DFT (r2SCAN) predicts that CaYNi4Sn2 (P-6m2) has a mean atomic volume of 18.6 A^3/atom.
DFT (r2SCAN) gives HfZrNiSi2 (C2/m) a mean atomic volume of 15.7 A^3/atom.
DFT (r2SCAN) predicts that AgPdInF6 (P42nm) has a mean atomic volume of 15.1 A^3/atom.
DFT (r2SCAN) predicts that Zr3PdN (Cmcm) has a mean atomic volume of 17.1 A^3/atom.
r2SCAN+rVV10 predicts that BaAs2S4 (P1) has a mean atomic volume of 27.1 A^3/atom.
r2SCAN+rVV10 predicts that CsCm2Br6 (P-31m) has a mean atomic volume of 41.1 A^3/atom.
DFT (r2SCAN) predicts that Sc3GaTe2 (C2/m) has a mean atomic volume of 24.3 A^3/atom.
DFT (r2SCAN) gives Rb2TmTe3O12 (R-3m) a mean atomic volume of 15.8 A^3/atom.
DFT (r2SCAN) gives CuGaCrSe4 (P4122) a mean atomic volume of 20.6 A^3/atom.
DFT (r2SCAN) predicts that Cu3Ag (P21/m) has a mean atomic volume of 13.0 A^3/atom.
DFT (r2SCAN) gives Sr3Pd7Al2 (R-3m) a mean atomic volume of 19.5 A^3/atom.
DFT (r2SCAN) predicts that BaGa2Si2O8 (P21/c) has a mean atomic volume of 14.8 A^3/atom. As measured, BaGa2Si2O8 (C2/c) has a volume of 14.71 Å³/atom (diffraction).
r2SCAN+U gives MnNbVO6 (Pca21) a mean atomic volume of 11.0 A^3/atom.
r2SCAN+rVV10 predicts that In7Sn2Bi3 (P2/m) has a mean atomic volume of 27.9 A^3/atom.
DFT (r2SCAN) gives PuTa3O10 (Fddd) a mean atomic volume of 13.6 A^3/atom.
r2SCAN+rVV10 predicts that Rb6OTe2 (P-3m1) has a mean atomic volume of 36.1 A^3/atom.